Within RPBE, TiHfSi2 (space group Pmm2, no. 25) (lattice parameters set to TiTaSi2 values) is found to have a calculated band gap E_g of 0.00 eV.

Within PBEsol, Mg3ZnO4 (space group Pm-3m, no. 221) (under 5 GPa) is found to have a volume per atom of 9.2 Å³/atom.

CaN2 (space group I4/mmm, no. 139) was studied in RPBE, where its electronic density of states near the Fermi level (within about 0.2 eV) equals 0.489 states/eV per atom and its mean carrier speed at the Fermi energy equals 5.036 10⁵ m/s.

Cs2AgBiBr6 (space group Fm-3m, no. 225) was studied in PBE, where its calculated minimum direct band gap equals 2.288 eV. In the lab, Cs2AgBiBr6 (Fm-3m) shows a smallest direct gap of 2.5 eV (film, optical absorption).

Within PBE, a sheet of GaSbTe3 is found to have a CBM depth below vacuum of 4.65 eV.

GeSi3 (space group P-6m2, no. 187) (ε_biax = +0.75% in the (11-20) plane) was studied in Tersoff (force field), where its lowest zone-centre optic mode frequency (negative when imaginary) equals 86.74 cm-1.

Within Buckingham (force field), TiO2 (space group P3121) (+2% biaxial strain in the (0001) plane, other dimensions held) is found to have a strain energy of 7.937 meV per atom and an avg. in-plane stress (+ = tension) of 2.886 GPa.

rock-salt FeO (ε_biax = +2% in the (001) plane) was studied in PBEsol, where its net magnetic moment μ equals 1.97 Bohr magnetons per atom.

WMoS2Se2 (space group P3m1, no. 156) (ε_biax = +2% in the (0001) plane) was studied in optB88-vdW (remark: doubtful: the gap is so narrow that the bands may be crossed or inverted), where its calculated minimum direct band gap equals 0.815 eV. When WMoS2Se2 (alloy, P63/mmc) is measured, the optical gap is 1.74 eV (nanostructure, UV-Vis absorbance).

InGaP2 (space group P3m1) (+2.4% biaxial strain in the (0001) plane, other dimensions held) was studied in r2SCAN, where its calculated minimum direct band gap equals 0.780 eV. Experiment gives unstrained InGaP2 (alloy, F-43m) a band gap of 1.9 eV (295 K).

CrCuSeTe (space group P3m1, no. 156) (ε_[0001] = +1.6%, uniaxial) was studied in PBE, where its net magnetic moment μ equals 0.76 Bohr magnetons per atom.

Cs2Se5 (space group P212121) was studied in HSE06@PBE, where its calculated band gap E_g equals 1.91 eV.